{"compound": "ClGeI", "space_group": "P21/m, #11", "method": "r2SCAN", "ΔH_f [eV atom⁻¹]": -0.59}
{"compound": "Sn(SeO3)2", "space_group": "P-3", "method": "r2SCAN", "ΔH_f [eV atom⁻¹]": -1.09}
{"compound": "baddeleyite-type niobium(V) oxynitride", "method": "r2SCAN", "ΔH_f [eV atom⁻¹]": -1.99}
{"compound": "MnH3AsO6", "space_group": "P63", "method": "r2SCAN+rVV10", "ΔH_f [eV atom⁻¹]": -1.39}
{"compound": "PdPtSn2Se2", "space_group": "P21", "method": "r2SCAN+rVV10", "ΔH_f [eV atom⁻¹]": -0.60}
{"compound": "BaCu2SnSe4 (barium copper tin selenide)", "space_group": "Ama2, #40", "method": "r2SCAN+rVV10", "ΔH_f [eV atom⁻¹]": -0.87}
{"compound": "BaMgSn", "space_group": "P4/nmm, #129", "method": "r2SCAN+rVV10", "ΔH_f [eV atom⁻¹]": -0.71}
{"compound": "B2 caesium fluoride", "method": "r2SCAN", "ΔH_f [eV atom⁻¹]": -2.78, "expt.": "CsF (Fm-3m): formation enthalpy -553.4 kJ/mol (298.15 K, evaluated thermochemical data)"}
{"compound": "GeS4Sr2", "space_group": "P21/m, #11", "method": "r2SCAN+rVV10", "ΔH_f [eV atom⁻¹]": -1.66}
{"compound": "BrGe2I3", "space_group": "R-3m, #166", "method": "r2SCAN+rVV10", "ΔH_f [eV atom⁻¹]": -0.36}
{"compound": "Cd2RbSb2", "space_group": "P-3m1, #164", "method": "r2SCAN+rVV10", "ΔH_f [eV atom⁻¹]": -0.28}
{"compound": "BiI2Mg", "space_group": "R-3m, #166", "system": "spin-unpolarized", "method": "rev-vdW-DF2", "ΔH_f [eV atom⁻¹]": -0.78}
{"compound": "Te7Tl9", "space_group": "I4/m, #87", "method": "r2SCAN+rVV10", "ΔH_f [eV atom⁻¹]": -0.27}
{"compound": "CsSb2", "space_group": "C2/m, #12", "method": "r2SCAN+rVV10", "ΔH_f [eV atom⁻¹]": -0.43}
{"compound": "GeLiZn", "space_group": "P4/nmm, #129", "method": "PBEsol", "ΔH_f [eV atom⁻¹]": -0.20}
{"compound": "cubic perovskite silver tantalate", "method": "r2SCAN+rVV10", "ΔH_f [eV atom⁻¹]": -2.25}
{"compound": "LuOI (lutetium oxide iodide)", "space_group": "R-3m, #166", "method": "r2SCAN+rVV10", "ΔH_f [eV atom⁻¹]": -2.89}
{"compound": "Fe6O7Zn", "space_group": "R-3, #148", "method": "r2SCAN+U", "ΔH_f [eV atom⁻¹]": -1.46}
{"compound": "GaLu3O6", "space_group": "R-3, #148", "method": "r2SCAN", "ΔH_f [eV atom⁻¹]": -3.40}
{"compound": "Bi4I2Sr3", "space_group": "I4/mmm, #139", "method": "rev-vdW-DF2", "ΔH_f [eV atom⁻¹]": -1.01}
{"compound": "ThZn4", "space_group": "I4/mmm, #139", "method": "r2SCAN", "ΔH_f [eV atom⁻¹]": -0.34}
{"compound": "Cl3LiRb2", "space_group": "P4/nmm, #129", "method": "r2SCAN+rVV10", "ΔH_f [eV atom⁻¹]": -2.16}
{"compound": "Os6B7H", "space_group": "P63/mmc", "method": "r2SCAN", "ΔH_f [eV atom⁻¹]": -0.18}
{"compound": "GeLiMgPt", "space_group": "F-43m, #216", "method": "PBEsol", "ΔH_f [eV atom⁻¹]": -0.63}